Computed values

[r²SCAN] hexagonal InBi (indium bismuthide) (P6_3/mmc): cell volume per atom = 30.9 A^3/atom [expt.: InBi (P4/nmm): volume 29.88 Å³/atom (diffraction)]
[GFN1-xTB (tight binding)] hexagonal-diamond germanium, external pressure of 4.5 GPa: cell volume per atom = 23.0 A^3/atom [expt.: Ge (Fd-3m) at ambient pressure: volume 22.64 Å³/atom (298 K, diffraction)]
[GGA-PBEsol] trigonal Cd4TeSSe2 (P3m1): cell volume per atom = 28.5 A^3/atom
[EAM (force field)] monoclinic ordered W0.4Mo0.6 (C2/m), uniaxially strained by +1.5% along [100]: cell volume per atom = 15.9 A^3/atom